DFT results

Within PBEsol, Ta<sub>3</sub>Nb<sub>2</sub>C<sub>5</sub> in R-3m is found to have a density of electronic states g(E) within roughly 0.2 eV on either side of the Fermi level of 0.336 states/eV per atom.
Within LDA, GaInN<sub>2</sub> in P4/mmm (at 3 GPa) (remark: doubtful) is found to have a density of electronic states g(E) within roughly 0.2 eV on either side of the Fermi level of 0.099 states/eV per atom.
Within PET-OMat-S (machine-learned potential), SiGe in Pmma (-1% biaxial strain in the (001) plane) is found to have a cell volume per atom of 21.7 Å3/atom.
Within PBEsol, Cs2AuSbI6 in P4/mmm (remark: doubtful) is found to have a density of electronic states g(E) within roughly 0.2 eV on either side of the Fermi level of 0.136 states/eV per atom.
silicon-XII (+1% biaxial strain in the (0001) plane) was studied in PBE (remark: without LO-TO splitting), where its highest Γ-point phonon frequency equals 458 cm⁻¹. As measured, unstrained Si (diamond, Fd-3m) has a highest zone-centre phonon of 519.5 cm⁻¹ (Raman).
Within PBEsol, β-tungsten disilicide is found to have an enthalpy of formation of -0.38 eV/atom. As measured, WSi2 (I4/mmm) has a formation enthalpy of -22.168 kcal/mol (298 K).
KBiO<sub>2</sub> in R-3m was studied in PBE, where its Debye temperature derived from elastic moduli equals 303.2 K.
TiTaAl<sub>2</sub> in P4/mmm was studied in PET-OMAD-S (machine-learned potential), where its cell volume per atom equals 16.0 Å3/atom.
Within non-SCC DFTB (tight binding), quartz (silicon dioxide) in P3<sub>2</sub>21 (at 5 GPa) is found to have a cell volume per atom of 10.8 Å3/atom. As measured, SiO2 (P3221) at ambient pressure has a volume of 12.56 Å³/atom (diffraction).
CuBiSe2 in R3m was studied in SevenNet-0 (machine-learned potential), where its wavenumber of the lowest-lying optical phonon at the Brillouin zone centre (negative if imaginary) equals 18.31 cm⁻¹.
HgCdSTe in P3m1 (+1.5% uniaxial strain along [11-20], other dimensions held) was studied in HSE03 (remark: doubtful: the gap is so narrow that the bands may be crossed or inverted), where its theoretical lowest direct bandgap equals 0.158 eV.
Within PBEsol, In3P2Sb in P3m1 is found to have a cell volume per atom of 28.1 Å3/atom.
Ta<sub>3</sub>NbN<sub>4</sub>O<sub>4</sub> in Cm (-3% biaxial strain in the (100) plane) was studied in r2SCAN (remark: doubtful), where its electron effective mass m* equals 0.68 m_e.
Within PBE, AuGaTe2 in C2/m is found to have an enthalpy of formation of -0.14 eV/atom.
Within PBE, Sr4In2PN in Amm2 is found to have a theoretical bandgap of 0.00 eV.
Within MACE-MPA-0+D3(BJ) (machine-learned potential), NaLiO in F-43m is found to have a cell volume per atom of 11.1 Å3/atom.
LiBiI<sub>4</sub> in Imma (+0.5% biaxial strain in the (001) plane) was studied in PBE, where its electron effective mass m* equals 0.40 m_e.
Within PBE, CdHgZn2S4 in P3m1 (at 8 GPa) is found to have a volumetric strain of -10.35 %.
Sn<sub>2</sub>Ge<sub>5</sub>Se<sub>7</sub> in C2/m (-3% uniaxial strain along [001], other dimensions held) was studied in PBEsol, where its strain energy equals 5.913 meV atom⁻¹ and its uniaxial stress σ (positive in tension) equals -2.716 GPa.
SiCO<sub>4</sub> in Cc was studied in PBE0@PBE, where its theoretical lowest direct bandgap equals 9.717 eV.
An isolated sheet of TiSeTe (-1% uniaxial strain along a shortest lattice vector) was studied in MACE-MPA-0 (machine-learned potential), where its strain energy equals 0.607 meV atom⁻¹ and its σ<sub>2D</sub> (uniaxial, tensile positive) equals -0.495 N/m.
Sc<sub>2</sub>YN<sub>3</sub> in I4/mmm (on the lattice of Sc2InN3) was studied in LDA, where its density of electronic states g(E) within roughly 0.2 eV on either side of the Fermi level equals 0.034 states/eV per atom.
Within SevenNet-l3i5 (machine-learned potential), Gd<sub>2</sub>AuSn<sub>4</sub> in P-4m2 (+2.4% uniaxial strain along [100]) is found to have a strain energy of 1.401 meV atom⁻¹ and a uniaxial stress σ (positive in tension) of 0.722 GPa.
Within PBE, InAl<sub>2</sub>NP<sub>2</sub> in P3m1 (remark: without LO-TO splitting) is found to have a highest Γ-point phonon frequency of 513 cm⁻¹.